Simulation summary

HSE06 hybrid DFT run on Rb2CrSe2 (space group Immm) finished: calculated electronic band gap = 2.64 eV
HSE06 hybrid DFT run on Zn₂Mo₃O₈ (space group P6₃mc, No. 186) finished: calculated electronic band gap = 2.93 eV [experiment: band gap 1.75 eV (polar hexagonal A2Mo3O8 (kamiokite type), single crystal, optical transmittance)]
HSE06 hybrid DFT run on RbAl₂TaO₆ (space group R-3, No. 148) finished: calculated electronic band gap = 5.71 eV
HSE06 hybrid DFT run on TlAlS2 (space group I-4m2) finished: calculated electronic band gap = 2.24 eV